Simulation summary

1. zincblende aluminium nitride, (110) face, d_slab = 6.2 Å: DFT-PBEsol calculated smallest valence-to-conduction band gap at the same k-point 2.624 eV; vs measured: AlN (F-43m): smallest direct gap = 5.93 eV (film, spectroscopic ellipsometry)
2. Ga3Al2P5 (R3m), (11-20) surface, 7.8 Å film: WC calculated smallest valence-to-conduction band gap at the same k-point 1.562 eV